Calculated properties

With r²SCAN, we obtain for a slab model of the (010) surface of Cs2Se (dicesium selenide) (about 10 Å thick, with K for the outermost Cs) a computed band gap of 2.24 eV.
Calculations on BiAg3O4 (#218) with HSEsol yield a computed band gap of 0.00 eV.
Calculations on Pt4ZnCd2Al (Fmm2) with HSE06 yield a computed band gap of 0.00 eV.
Calculations on the Sc2YS3 (11-20) surface (#164) (5.6 Å film) with HSE12s yield a computed band gap of 0.00 eV.
With HISS, we obtain for the Mo2Nb6Hf (001) surface (#12) (9.3 Å film) a computed band gap of 0.00 eV.
In the lab, bulk Cr (bcc, Im-3m) shows a band gap of 0 eV (a metal, no gap). With HSE06, we obtain for the (311) face of Cr (elemental chromium) (#229) (11.5 Å film) a computed band gap of 0.00 eV.
With HISS, we obtain for a slab model of the (010) surface of AuHfN (about 10 Å thick (on the ordered crystal's own axes), with Cu for the outermost Au) a computed band gap of 0.00 eV.
With r²SCAN, we obtain for the Ni4Co2La3 (010) surface (#12) (4.0 Å film) a computed band gap of 0.00 eV.
Calculations on the (100) surface of CoNiInSb (P21) (9.7 Å film) with r²SCAN yield a computed band gap of 0.00 eV.
With HSE06+D3(BJ), we obtain for a two-dimensional (2D) nanosheet of FeMnS2 (#115) (4 layers) a computed band gap of 0.00 eV.
With HSEsol, we obtain for the CuNiSr2 (10-10) surface (#194) (10.8 Å film) a computed band gap of 0.00 eV.
With M06-SX, we obtain for Bi2In2SSeTe4 (#8) a computed band gap of 0.72 eV.
Calculations on the PbMgSSe (11-20) surface (#187) (7.9 Å film) with r²SCAN yield a computed band gap of 2.00 eV.
With HSE06, we obtain for the (10-10) surface of rhombohedral BaBiO3 (R-3) (5.3 Å film) a computed band gap of 0.00 eV.
As measured, bulk As2S2Se (amorphous) has an optical gap of 1.79 eV (298 K, photon energy where absorption coefficient is about 8 cm-1, optical transmission). Calculations on a two-dimensional (2D) nanosheet of As2S2Se (#14) (2 layers) with LDA yield a computed band gap of 1.59 eV.
Calculations on IrPTe (#29) with HISS yield a computed band gap of 1.72 eV.
Calculations on a (100) film of CaAuGa (about 8 Å thick (on the ordered crystal's own axes), with Sr for the outermost Ca) with HSE06 yield a computed band gap of 0.00 eV.
Calculations on the YLaMg (100) surface (#107) (9.4 Å film) with HSE06 yield a computed band gap of 0.00 eV.
Calculations on ordered Ge0.25Si0.75 (#67) with HSE06 yield a computed band gap of 0.71 eV.
Calculations on the (10-10) surface of Nb2PdAl3 (P63/mmc) (13.5 Å film) with vdW-DF-C09 yield a computed band gap of 0.00 eV.
With HSE06, we obtain for the ordered ScTe0.5S0.5 (11-20) surface (#194) (3.8 Å film) a computed band gap of 0.00 eV.
With GGA-PBEsol, we obtain for the RhBa3C3N3 (0001) surface (#176) (5.7 Å film) a computed band gap of 0.34 eV.
Calculations on the (100) surface of HgTlCl (P4/nmm) (8.7 Å film) with HSE12 yield a computed band gap of 2.02 eV.
Calculations on the SnNi8As2 (001) surface (#2) (6.0 Å film) with PBEsol+DMFT yield a computed band gap of 0.00 eV.
Calculations on InAuCo (#156) with HSE06 yield a computed band gap of 0.00 eV.
With r²SCAN, we obtain for the (11-20) surface of Li2MgZnN2 (R3m) (5.2 Å film) a computed band gap of 1.04 eV.
Experiment gives bulk Ru2Ag3LiO6 (C2/m) a band gap of 0.1 eV (powder, optical conductivity). Calculations on the Ru2Ag3LiO6 (010) surface (#12) (4.4 Å film) with HSE12 yield a computed band gap of 0.75 eV.
Calculations on the HgCaBr2 (11-20) surface (#166) (8.3 Å film) with r2SCAN+SOC yield a computed band gap of 3.14 eV.
With HSE06, we obtain for Ni2RuCoSi2 (#31) a computed band gap of 0.00 eV.
With GGA-PBEsol, we obtain for PtFeTe4 (#10) a computed band gap of 0.00 eV.
With HSE06, we obtain for the AlPdZr2 (110) surface (#123) (4.2 Å film) a computed band gap of 0.00 eV.
Calculations on rock-salt cobalt monocarbide with r²SCAN yield a computed band gap of 0.00 eV.